Calculated properties

1. TaWNb₂ (Fm-3m, No. 225), on the lattice of TaWMo2: r2SCAN meta-GGA average DOS within approximately ±0.2 eV of the Fermi level 0.913 states/eV per atom, average band velocity magnitude at EF 6.930 10⁵ m/s
2. C54 TiSi2 (Fddd), at 6 GPa: DFT (PBEsol) average DOS within approximately ±0.2 eV of the Fermi level 0.353 states/eV per atom, direction-averaged Drude plasma frequency 5.251 eV, ρ0λ averaged over transport directions 11.91 10⁻¹⁶ Ω m² [lab value: TiSi2 (Fddd) at ambient pressure: plasma energy = 4.2 eV (Drude fit to optical constants)]
3. CuAl₂ (Cmcm, No. 63), on the lattice of TiAl2: DFT (PBEsol) average DOS within approximately ±0.2 eV of the Fermi level 0.410 states/eV per atom
4. WSiC₂ (P6₃mc, No. 186): DFT (PBEsol) average DOS within approximately ±0.2 eV of the Fermi level 0.365 states/eV per atom, modulus of rigidity (Hill average) 114.9 GPa, Young's modulus (Voigt–Reuss–Hill average) 296.3 GPa, C11 412.3 GPa, C12 153.2 GPa, C13 124.3 GPa